First-principles data

Calculations on Fe substituting for Ti in geikielite (MgTiO3) in R-3 (1 in 8) with B1WC (remark: doubtful) yield a calculated maximum gap around the Fermi energy of 2.587 eV. When undoped MgTiO3 (geikielite, R-3) is measured, the band gap is 3.7 eV.
Calculations on ordered In1.5Ga4.5Al6GeAs11 in Cm (dopants far apart) with CHGNet 0.3.0 (machine-learned potential) yield a binding energy Eb of the defect pair (negative for attraction) of -0.539 eV.
Calculations on a neutral phosphorus-site vacancy (site 2 of 4) in ordered In0.625Ga0.375P0.5As0.5 in R3m (48-atom supercell, elemental reference states) with PET-OMat-S (machine-learned potential) yield a formation enthalpy of 2.52 eV.
With r2SCAN, we obtain for the ordered W0.5Mo0.5 (100) surface in P4/nmm (film thickness 6.7 Å) a nearest-neighbor distance averaged over all atoms of 2.664 angstrom, a separation of the film's two opposite outermost atomic planes of 4.348 angstrom and a shortest interatomic distance of 2.657 angstrom.
With HSE06, we obtain for CsB3H8 in Cmcm an a of 7.513 angstrom, a b of 8.716 angstrom and a lattice constant c of 8.957 angstrom.
With r2SCAN, we obtain for the Zr2NbCN2 (001) surface in I4/mmm (film thickness 13.7 Å) a work function φ of 2.29 eV.
Calculations on a neutral antimony-site vacancy (next to 3 Sn) in BaGaSnSb3 in P2_1/m (24-atom supercell, elemental reference states) with HSE06 (remark: doubtful: it includes the strain energy of another functional's geometry) yield a formation enthalpy of 1.33 eV.
Calculations on the (001) surface of ScCo4Sn2Ge4 in I-42m (12.4 Å film) with r2SCAN yield a density of states within about 0.2 eV of the Fermi energy of 0.553 states/eV per atom.
With PBEsol+DMFT, we obtain for the RuCoCu2Al5 (010) surface in Imm2 (film thickness 18.5 Å) a highest long-lived on-site d-electron moment in the paramagnetic (PM) phase of 0.558 Bohr magnetons, a largest instantaneous d-electron local moment of 1.573 Bohr magnetons and a quasiparticle mass enhancement 1/Z of 1.378.
With PBEsol, we obtain for the (010) surface of Cs2BeO2 in C2/m (11.7 Å film) an EA of 1.05 eV.
With PBEsol, we obtain for In5GaP6 in C2 an electron effective mass m* of 0.06 m0.
Calculations on BaRa3F8 in Pm-3m with r2SCAN yield a calculated band gap of 6.71 eV.
Calculations on Ag substituting for Zn (site 3 of 6) in MgZn6O7 in Cm (1 in 18) with r2SCAN yield a cell spin magnetic moment of 1 Bohr magnetons and a largest local spin magnetic moment μ_spin of 0.271 Bohr magnetons.
With BEEF-vdW, we obtain for a sulfur-for-selenium substitution (site 2 of 2) in La8GeSe7 in I4/mmm (site fraction 1/14) (remark: doubtful: it includes the strain energy of another functional's geometry) a substitution energy E_sub of -0.40 eV.
Calculations on a neutral xenon interstitial defect in ordered W0.25Mo0.75Se1.5Te0.5 in P-6m2 (36-atom supercell, elemental reference states) with HSE06 (remark: doubtful: it includes the strain energy of another functional's geometry) yield a formation enthalpy of 3.08 eV.
Calculations on a neutral barium-site vacancy in ordered Ba0.5Ca0.5IrN in P-4m2 (24-atom supercell, elemental reference states) with r2SCAN (remark: doubtful) yield a formation enthalpy of 4.41 eV.
Calculations on Sn substituting for Ge in Ag2HgGeSSe3 in Cm (1 in 4) with r²SCANh yield a calculated maximum gap around the Fermi energy of 0.673 eV and a calculated highest occupied to lowest unoccupied eigenvalue gap of 0.673 eV.
With PBEsol, we obtain for L21 ScCu2Ga a formation energy per atom of -0.41 eV/atom.
With PBEsol+DMFT, we obtain for the FeIn2S4 (101) surface in I-42m (film thickness 4.9 Å) a highest long-lived on-site d-electron moment in the paramagnetic (PM) phase of 3.202 Bohr magnetons and a largest instantaneous d-electron local moment of 3.292 Bohr magnetons.
With HSE06, we obtain for Pb substituting for V in rutile VO2 in P42/mnm (1 in 8) a cell spin magnetic moment of 7 Bohr magnetons and a largest local spin magnetic moment μ_spin of 0.954 Bohr magnetons.
Calculations on the BiMnO3 (100) surface in Pnma (film thickness 8.4 Å) with r2SCAN yield a calculated band gap of 0.41 eV. As measured, bulk BiMnO3 (monoclinic distorted perovskite, C2/c) has a band gap of 0.9 eV (powder, soft X-ray emission and absorption).
Calculations on the (110) surface of TaNbCo in Fmmm (4.3 Å film) with HSE12 yield a calculated band gap of 0.00 eV.
Calculations on Y2IrIn in P4/mmm with PBEsol (remark: doubtful) yield a density of states within about 0.2 eV of the Fermi energy of 0.488 states/eV per atom.
With PET-OMat-S (machine-learned potential), we obtain for the BaPt (11-20) surface in P6_3/mmc (film thickness 7.5 Å) a γ_surf of 0.56 J m-2.
Calculations on a two-dimensional crystal of VSe2 in P-6m2 (3-layer) with optB88-vdW (remark: doubtful) yield a work function φ of 5.58 eV. When VSe2 (P-3m1) is measured, the work function is 5 eV (film, 1 layer, 300 K, synchrotron photoemission).
Calculations on the Sc2CoAs (110) surface in Amm2 (film thickness 7.8 Å) with r²SCAN+rVV10 (remark: doubtful: it includes the strain energy of another functional's geometry) yield a γ_surf of 1.43 J m-2.
Calculations on the Au3Cu (11-20) surface in R-3m (film thickness 7.1 Å) with EAM (force field) yield a γ_surf of 1.24 J m-2.
Calculations on a neutral oxygen interstitial defect in TlCoCl3 in P6_3/mmc (simulation box of 30 atoms) with r2SCAN yield a maximum displacement of a host atom from its unrelaxed position of 0.688 angstrom.
Calculations on Ru2Co5Cu5 in P3m1 with PET-OMat-S (machine-learned potential) yield a bulk elastic modulus of 173 GPa.
Calculations on the HfPt3Pd4 (010) surface in Immm (film thickness 8.0 Å) with r2SCAN yield a γ_surf of 2.03 J m-2.
With r²SCAN+rVV10, we obtain for a rubidium-for-cesium substitution in CsBF4 in Pnma (site fraction 1/4) a substitution energy E_sub of 0.10 eV.
With r2SCAN, we obtain for a germanium-for-gallium substitution in BiGaTeO6 in P312 (site fraction 1/6) a substitution energy E_sub of 2.39 eV.